Calculated properties

We ran mBEEF on monoclinic ordered BaAs2.5P0.5 (Cm) and found that its volume per atom is 28.4 Å^3/atom.
When a (010)-oriented orthorhombic Ga3NP2 surface (Imm2) (16.4 Å film) is calculated with r2SCAN+rVV10, the computed energy band gap is 0.70 eV.
We ran HSE06 on substitutional Cu on the Ni site (Cu_{Ni}) in tetragonal AlNi2Ti2 (P4/mbm) (1 in 12) and found that its N(E) within ~0.4 eV of E_F is 0.431 states/eV per atom.
When substitutional Cl on the Br site (Cl_{Br}) (site 2 of 2) in monoclinic Br4F2Rb2Ta (C2/m) (1 in 16) is calculated with PET-OMAD-S (machine-learned potential), the ΔE_sub is -0.36 eV.
When tetragonal BaSi2Zn2 (I4/mmm) is calculated with PET-OMAD-S (machine-learned potential), the ΔH_f is -0.35 eV atom⁻¹.
When a neutral Ti vacancy defect (Vac_{Ti}) (site 1 of 3) in orthorhombic N6NbTi3Zr2 (Pmm2) (48-atom cell) is calculated with HSE06, the N(E) within ~0.4 eV of E_F is 0.305 states/eV per atom.
When orthorhombic FFr2H3Ni (Fmm2) is calculated with HSE06, the ΔH_f is -0.80 eV atom⁻¹.
We ran PET-MAD-S 1.6 (machine-learned potential) on orthorhombic CNNaS (Pnma) and found that its volume per atom is 18.9 Å^3/atom. In the lab, it shows a volume of 19.36 Å³/atom (diffraction).